Calculated properties

| Compound | Symmetry | Theory | Remark | Highest phonon wavenumber at q = 0 (without LO–TO splitting) [cm^-1] | observed |
|---|---|---|---|---|---|
| potassium lead chloride | No. 14 | HSE06+D3 | it relaxed far from the starting structure; without LO-TO splitting | 224 | - |
| rhombohedral Sb2Te3 | R-3m | r2SCAN+rVV10 | without LO-TO splitting | 172 | highest zone-centre phonon 165 cm⁻¹ (rhombohedral, Raman spectroscopy) |
| calomel (mercury monochloride) | - | PBE+D3 | without LO-TO splitting | 262 | highest zone-centre phonon 270 cm⁻¹ (A1g symmetric Hg-Cl stretch, Raman) |
| xenotime-type scandium(III) phosphate | - | PBE+D3 | without LO-TO splitting | 1050 | - |
| B1 potassium bromide | - | PBE0 | without LO-TO splitting | 105 | KBr (Fm-3m): highest zone-centre phonon 115 cm⁻¹ (film, far-infrared transmission) |
| hcp Mg | P63/mmc | OFR2 | without LO-TO splitting | 262 | highest zone-centre phonon 7.23 THz (hcp, 290 K, Γ3+ mode, from force-constant fit to measured phonon data) |
| β-manganous sulfide | No. 216 | rev-vdW-DF2 | without LO-TO splitting | 296 | MnS (rock salt, Fm-3m): highest zone-centre phonon 185 cm⁻¹ (infrared reflectance) |
| yttrium aluminum garnet (Y₃Al₅O₁₂) | - | PET-MAD, harmonic, on a structure that the potential relaxed and DFT didn't | without LO-TO splitting | 852 | highest zone-centre phonon 857 cm⁻¹ (garnet, powder, 300 K, Raman spectroscopy) |
| NaCl-type rubidium iodide | - | r2SCAN+D4 | without LO-TO splitting | 78 | RbI (Fm-3m): highest zone-centre phonon 76 cm⁻¹ (film, far-infrared transmission) |
| wulfenite (lead molybdenum oxide) | - | PET-MAD, harmonic, on a structure that the potential relaxed and DFT didn't | without LO-TO splitting | 848 | highest zone-centre phonon 866 cm⁻¹ (powder, Raman) |
| rock-salt rubidium bromide | - | HSEsol | without LO-TO splitting | 87 | RbBr (Fm-3m): highest zone-centre phonon 88 cm⁻¹ (film, far-infrared transmission) |
| CsCl-type caesium iodide | No. 221 | MS2 | without LO-TO splitting | 55 | highest zone-centre phonon 63.71 cm⁻¹ (measured phonon dispersion) |
| ZnCr2O4 | Fd-3m | PBE+D3 | without LO-TO splitting | 662 | highest zone-centre phonon 688 cm⁻¹ (cubic spinel, single crystal, 300 K, Raman scattering) |
| chalcopyrite zinc tin diphosphide | No. 122 | r2SCAN, harmonic | without LO-TO splitting | 356 | - |
| rock-salt europium sulphide | No. 225 | rVV10 | without LO-TO splitting | 207 | zone-centre TO phonon 186.5 cm⁻¹ (cubic, 2 K, IR measurement) |
| 2H-SnS2 | P-3m1 | r2SCAN0 | without LO-TO splitting | 359 | highest zone-centre phonon 339 cm⁻¹ (single crystal, room-temperature far-infrared reflectivity) |
| perovskite potassium trifluoromagnesate | - | PET-OMat, harmonic, on a structure that the potential relaxed and DFT didn't | without LO-TO splitting | 433 | highest zone-centre phonon 498 cm⁻¹ (cubic perovskite, highest of three infrared-active f1u modes, infrared absorption) |
| B1 lithium bromide | - | r2SCAN meta-GGA | without LO-TO splitting | 158 | LiBr (Fm-3m): highest zone-centre phonon 170 cm⁻¹ (film, far-infrared transmission) |
| zinc cobaltite | No. 227 | r2SCAN+D3 | without LO-TO splitting | 732 | ZnCo2O4 (spinel, Fd-3m): highest zone-centre phonon 686.31 cm⁻¹ (A1g, highest Raman mode, cation-disordered electrodeposited film, Raman spectroscopy) |
| anatase TiO2 | I41/amd | vdW-DF-cx | without LO-TO splitting | 614 | highest zone-centre phonon 639 cm⁻¹ (anatase, powder, Raman) |
| tetragonal sodium tetrathiophosphate | - | vdW-DF3-opt2 | without LO-TO splitting | 537 | highest zone-centre phonon 570 cm⁻¹ (powder, 100 K, Raman) |
| Aurivillius-phase strontium bismuth niobium oxide | No. 36 | PET-OMat, harmonic, on a structure that the potential relaxed and DFT didn't | without LO-TO splitting | 841 | - |
| scheelite-type SrMoO4 | I41/a | r2SCAN meta-GGA | without LO-TO splitting | 902 | highest zone-centre phonon 888 cm⁻¹ (spontaneous Raman) |
| zinc-blende ZnS | No. 216 | DFT (PBEsol) | without LO-TO splitting | 279 | highest zone-centre phonon 277 cm⁻¹ (Raman scattering at room temperature) |
| disilver tungstate | No. 34 | SCAN | without LO-TO splitting | 888 | Ag2WO4 (Fd-3m): highest zone-centre phonon 912 cm⁻¹ (powder, micro-Raman) |
| rock-salt calcium monoselenide | No. 225 | BLYP | without LO-TO splitting | 154 | highest zone-centre phonon 168 cm⁻¹ (single crystal, infrared reflection) |
| magnesium monoxide | - | revTPSS | without LO-TO splitting | 392 | highest zone-centre phonon 396 cm⁻¹ (rocksalt, single crystal, 300 K, infrared spectroscopic ellipsometry) |
| rock-salt rubidium fluoride | - | BEEF-vdW | without LO-TO splitting | 125 | highest zone-centre phonon 156 cm⁻¹ (far-infrared reflection) |
| elpasolite cesium sodium iron chloride | - | AM05 | without LO-TO splitting | 274 | highest zone-centre phonon 299.7 cm⁻¹ (single crystal, 110 K, polarised Raman scattering) |
| rock-salt calcium monosulfide | - | r2SCAN+rVV10 | without LO-TO splitting | 235 | highest zone-centre phonon 229 cm⁻¹ (single crystal, infrared reflection) |
| CuCrO2 | R-3m | vdW-DF2 | without LO-TO splitting | 624 | highest zone-centre phonon 702.7 cm⁻¹ (3-layer polytype, powder, Raman) |
| titanium aluminium carbide 312 | No. 194 | r2SCAN+rVV10 | without LO-TO splitting | 677 | highest zone-centre phonon 663 cm⁻¹ (by Raman scattering) |